First-principles data

Within r²SCAN+U+rVV10, FeNF2 (C2/m) is found to have a calculated smallest direct gap of 3.41 eV. Within r²SCAN+U, BaMgNiF6 (P-31c) is found to have a calculated smallest direct gap of 5.48 eV. Within r2SCAN, strontium chromate(VI) (I4_1/a) is found to have a calculated smallest direct gap of 2.79 eV. In the lab, CdS (sphalerite, F-43m) shows a band gap of 2.4 eV. Within r²SCAN+rVV10, cadmium(II) sulfide (P6_3mc) is found to have a calculated smallest direct gap of 1.56 eV. Ba2CeTaO6 (C2/m) was studied in r²SCAN+U, where its calculated smallest direct gap equals 1.05 eV and its calculated band gap in the presence of spin-orbit coupling equals 0.97 eV. ZnRh2Se4 (Fd-3m) was studied in r2SCAN, where its calculated smallest direct gap equals 0.73 eV. Within r²SCAN+U, ZnMnTi2O6 (R3) is found to have a calculated smallest direct gap of 2.48 eV. olivine manganic phosphate was studied in r²SCAN+U, where its calculated smallest direct gap equals 1.51 eV. As measured, MoO3 (orthorhombic alpha-MoO3, Pnma) has a smallest direct gap of 3.2 eV (nanostructure, diffuse reflectance spectroscopy). MoO3 (P4/nmm) was studied in r2SCAN, where its calculated smallest direct gap equals 0.12 eV. Within r2SCAN, CsTlF3 (Fm-3m) is found to have a calculated smallest direct gap of 3.10 eV and a calculated band gap in the presence of spin-orbit coupling of 2.55 eV. Within r²SCAN+U, MgFeSiO4 olivine is found to have a calculated smallest direct gap of 3.02 eV. Within r²SCAN+U, Bi2MgMnO6 (R3) is found to have a calculated smallest direct gap of 2.13 eV and a calculated band gap in the presence of spin-orbit coupling of 1.89 eV.